According to PBE0@PBE, a (10-10) slab of 4H-SiC (8.0 Å film, hydrogen-capped) has an E_vac − E_CBM of 1.55 eV.

At the PBEsol level, a S_Se[0] center in rhombohedral CdHgSSe (R3m) (28-atom cell, from the pure elements) shows an E_f of -0.08 eV.

At the SevenNet-0 (machine-learned potential) level, a V_Y[0] center in trigonal Y2O2Se (P-3m1) (30-atom cell, from the pure elements) shows an E_f of 9.33 eV.

At the PBE level, InAlO3 (C2/m) (remark: doubtful: it includes the strain energy of another functional's geometry) shows a ΔHf of -2.27 eV per atom.

At the WC level, hexagonal RhNi (P-6m2) shows a calculated bandgap energy of 0.00 eV.

At the optB88-vdW level, monoclinic Ge2BiSb3Se8 (Cm) (remark: doubtful: the gap is so narrow that the bands may be inverted) shows a harmonic average of the effective mass of holes over crystal directions of 0.190 mₑ.

At the r²SCAN level, a (110) slab of tetragonal ScAlN2 (P4/mmm) (12.9 Å film) shows a VBM depth below vacuum of 3.75 eV.

According to PBE, a C_i[0] center in trigonal Ge2SiC (P3m1) (36-atom cell) has a largest displacement of a host atom of 0.693 angstrom.

According to HSE06+D3(BJ), a (010) slab of orthorhombic SnGeN2 (Ima2) (3.8 Å film) has an E_vac − E_CBM of 3.66 eV.

According to HSE06@PBE, a two-dimensional (2D) nanosheet of HfSSe has an E_vac − E_CBM of 4.59 eV.

According to PBE, a V_Al[0] center (4-fold site) in hexagonal Ba5Al5Pb (P-6m2) (33-atom cell) has an average DOS within approximately ±0.4 eV of the Fermi level of 0.504 states/eV per atom.

According to PBE, the (11-20) surface of InGa2AlAs4 (R3m) (6.2 Å film) has a VBM depth below vacuum of 5.08 eV.

According to PBE, the (010) surface of InGaAl2P4 (Cm) (7.9 Å film) has a γ_surf of 0.74 J/m^2.

At the r²SCAN level, the (10-10) surface of wurtzite AlP (P63mc) (6.7 Å film) shows a γ_surf of 0.90 J/m^2.

At the MEAM (force field) level, orthorhombic MnFe3 (Cmmm) (remark: without LO-TO splitting) shows a highest optical phonon frequency at Γ of 272 1/cm.

At the HSE06@PBE level, the (110) surface of CsCl-type TlI (Pm-3m) (11.9 Å film) shows a VBM depth below vacuum of 5.99 eV. Experimentally, TlI (Cmcm) has an ionisation energy of 5.6 eV (photoelectric emission).

At the Stillinger-Weber (force field) level, tetragonal Zn2TeS (P-4m2) shows an atomic volume of 24.2 A^3/atom.

According to PBE, a (11-20) slab of trigonal PtCuAl3 (P3m1) (6.4 Å film) has a γ_surf of 1.19 J/m^2.

At the PBE level, a (100) slab of tetragonal CsZr2As2 (I4/mmm) (6.8 Å film) shows an average DOS within approximately ±0.2 eV of the Fermi level of 0.643 states/eV per atom.

At the PBEsol level, a neutral Al-on-As antisite (next to 1 Al and 3 Ga) in GaAl5N3As3 (P3m1) (48-atom cell, from the pure elements) shows an E_f of 1.30 eV.

According to PBEsol, a S_Cl center in rock-salt AgCl (Fm-3m) (12.5% S) (remark: doubtful) has a total spin magnetic moment of the cell of 0.359 μB and a highest spin moment of any atom of 0.052 μB.

According to PBE+D3(BJ), CdCl2-type NiCl2 has a cell length a of 3.454 angstrom, a unit-cell parameter c of 17.17 angstrom, a theoretical density of 3.640 g/cm³, an average nearest-neighbor distance ⟨dNN⟩ of 2.385 angstrom and a mean layer spacing of 5.724 angstrom. In the lab, NiCl2 (R-3m) shows a = 3.483, c = 17.4 Å (diffraction) and a density of 3.55 g/cm³ (hexagonal, 298 K).

According to PBEsol, a (001) slab of tetragonal IrPd2NiGe2 (P-4m2) (6.4 Å film) has a work function Φ of 4.78 eV.

At the PBE level, a (11-20) slab of rhombohedral Cd5SSe4 (R3m) (8.7 Å film) shows a γ_surf of 0.27 J/m^2.

According to PBE, rhombohedral Pd4Se5S3 (R3) has a theoretical density of 6.512 g/cm³, an average nearest-neighbor distance ⟨dNN⟩ of 2.380 angstrom, a cell length a of 8.714 angstrom, a unit-cell parameter c of 10.66 angstrom, a mean Se–neighbor distance (4 nearest neighbors) of 2.541 angstrom and a mean S–neighbor distance (4 nearest neighbors) of 2.481 angstrom.

According to SevenNet-l3i5 (machine-learned potential), Pt12Pd2Au (C2/m) has a ΔHf of -0.01 eV per atom.

At the PBEsol level, orthorhombic HfZrSi2 (Pmc21) shows a ΔHf of -0.96 eV per atom.

According to r²SCAN, a neutral O interstitial in TiVO4 (Cmmm) (24-atom cell, from the pure elements) (remark: doubtful: it includes the strain energy of another functional's geometry) has an E_f of 1.33 eV.

According to LAK, monoclinic TiAl4 (C2/m) has an average DOS within approximately ±0.4 eV of the Fermi level of 0.506 states/eV per atom.

According to PBE, a (110) slab of orthorhombic CuAl4 (Immm) (9.0 Å film) has an average DOS within approximately ±0.2 eV of the Fermi level of 0.397 states/eV per atom.

According to PBE, thortveitite-type In2Ge2O7 (C2/m) has an atomic volume of 13.5 A^3/atom. In experiments on In2Ge2O7 (C2/m), the volume is 12.54 Å³/atom (diffraction).

At the LDA level, a (11-20) slab of alpha-Zr (P63/mmc) (6.4 Å film) (remark: doubtful: it includes the strain energy of another functional's geometry) shows a γ_surf of 1.86 J/m^2. When Zr (α (hcp), P63/mmc) is measured, the mean surface energy is 1.9 J/m².